Calculated properties

Formula & Symmetry & Case & experiment & Theory & Result \\
\hline
AuMg & - & (110) film, about 9 Å thick & - & PBE & N(E) within ~0.2 eV of E$_{F}$ 0.333 states/eV per atom \\
Co & Fm-3m & - & Co (cubic close-packed (fcc), nanocrystalline, Fm-3m): ordered moment 1.8 μB (film, 21.6 nm, for Co, 300 K, SQUID magnetometry) & PBEsol & N(E) within ~0.2 eV of E$_{F}$ 1.139 states/eV per atom; average Fermi velocity 3.747 10⁵ m/s; DOS spin polarization near E$_{F}$ -73.76 %; maximum local spin moment 1.610 μ_B \\
Sr2CuO4 & I4/mmm & - & - & r2SCAN & N(E) within ~0.2 eV of E$_{F}$ 0.407 states/eV per atom \\
Fe1 Mn1 Ni2 & I-4m2 & (100) surface plane, film thickness 3.6 Å & - & PBE & N(E) within ~0.2 eV of E$_{F}$ 1.036 states/eV per atom; DOS spin polarization near E$_{F}$ -66.28 %; maximum local spin moment 3.894 μ_B \\
face-centered cubic Cu & - & (111) surface plane, film thickness 8.4 Å & - & PBE & N(E) within ~0.2 eV of E$_{F}$ 0.343 states/eV per atom \\
Li2AgSn & Fm-3m & - & - & rSCAN & N(E) within ~0.2 eV of E$_{F}$ 0.254 states/eV per atom; average Fermi velocity 11.56 10⁵ m/s \\
Ge2 Si2 Ta1 Ti1 & C2 & (100) surface plane, film thickness 8.5 Å & - & r2SCAN & N(E) within ~0.2 eV of E$_{F}$ 0.470 states/eV per atom \\
Pd1 Te2 & P-3m1 & (10-10) surface plane, film thickness 10.5 Å & - & optB88-vdW & N(E) within ~0.2 eV of E$_{F}$ 0.304 states/eV per atom \\